DFT results

PBEsol run on MgS in P42/mnm, at 6 GPa finished: volume = 16.3 Å³/atom [observed: MgS (Fm-3m) at ambient pressure: volume = 17.61 Å³/atom (diffraction)]
TM run on Nb₂Zr₄B₃C in C2, #5 finished: volume = 15.5 Å³/atom
r2SCAN+D3(BJ) run on ordered Sn₀.₅Ge₃.₅C in I4̄m2, #119, (100) in-plane biaxial strain of +2% finished: volume = 19.4 Å³/atom
PBEsol+D3 run on iodine trichloride in P1̄, #2, at 6 GPa finished: volume = 22.4 Å³/atom [observed: ICl3 (P-1) at ambient pressure: volume = 29.24 Å³/atom (123 K, diffraction)]
r2SCAN run on InGaN2 in R-3m, at 6 GPa finished: volume = 10.7 Å³/atom
r2SCAN run on MnGaGe in P4/nmm, #129, uniaxial strain ε = -1.6% along [100] finished: volume = 15.6 Å³/atom
PBEsol+D3(BJ) run on CaAlSnH in P3m1, #156 finished: volume = 18.9 Å³/atom
PBEsol run on KLi₂F₃ in Immm, #71, (010) in-plane biaxial strain of -1.6% finished: volume = 11.3 Å³/atom
MACE-MPA-0 (machine-learned potential) run on Cd4Zn3S6Se in R3m, at 4 GPa finished: volume = 22.6 Å³/atom
PET-MAD-S 1.6 (machine-learned potential) run on CuInAl₃GaO₈ in R3m, #160, (0001) in-plane biaxial strain of -0.5% finished: volume = 10.1 Å³/atom
PBEsol run on Cd2YSi2 in I4/mmm finished: volume = 20.0 Å³/atom
r2SCAN run on Ag₂B in P3̄m1, #164 finished: volume = 14.1 Å³/atom
HSE06 run on HfFe₅ in F4̄3m, #216 finished: volume = 13.9 Å³/atom
HSE06 run on RhAl₂In in I4̄m2, #119 finished: volume = 16.0 Å³/atom
vdW-DF-cx run on BaSr₃SnGe₃ in Pmm2, #25 finished: volume = 31.0 Å³/atom
PBEsol run on Nb4CN3 in Pmm2 finished: volume = 10.8 Å³/atom